formula  space group  case  experimental value  functional  remark  result
NaH  P63/mmc  -  NaH (Fm-3m): formation enthalpy = -56.3 kJ/mol, or -0.292 eV per atom (at 298 K, from a table of selected values)  r2SCAN  -  energy of formation -0.2 eV per atom
brownmillerite Ca2Al2O5  -  -  -  r2SCAN  -  net moment 0.0 μB per atom
Sr3MgSnO6  R-3c  -  -  PBEsol  -  energy of formation -2.6 eV per atom
crystal of ZnTe with phosphorus doping of 10^17.4 per cm³, thermally annealed at 400 °C following 1000 °C growth at anion share 0.43 under hydrogen at 10^0 bar  -  -  -  HSE (33% exact exchange) defect energies in mass action  -  log10 of the holes per cm³ 17.42; log10 of the compensating charge per cm³ 12.75; supersaturation -0.968 eV
AlSb (thickness 1 um, dopant conc. 1E+15 cm-3)  -  -  -  PBEsol  -  energy above the binaries 0.0 meV per atom
Pd2B2O  #139  -  -  PBE  -  net moment 0.0 μB per atom
Ir2Be  I4/mmm  -  -  PBE  -  density 17.91 g/cm³; energy above competing phases 72 meV/atom; cohesive energy 6.43 eV/atom; states at Fermi level 0.88 per eV per atom
TlOCl  #39  -  -  HSE06  -  calculated band gap 1.9 eV
RbNaMg2H6  #123  -  -  r2SCANh  -  energy of formation -0.3 eV per atom
GeO2–SnO2 alloy (45% SnO2) doped with Al to 10^15.85 cm⁻³ and grown at 1000 °C, anion share 0.8 and a hydrogen partial pressure of 10^−4 bar  -  -  -  VASP (PBEsol with hybrid band edges)  hydrogen from H2 or its compound with the anion, whichever gives it the lower chemical potential  acceptor level 0.632 eV
inverse perovskite La3InN  -  (111) face  -  r2SCAN+rVV10  -  work function 3.3 eV
MgAl2S4  C2221  -  -  PBEsol  -  net moment 0.0 μB per atom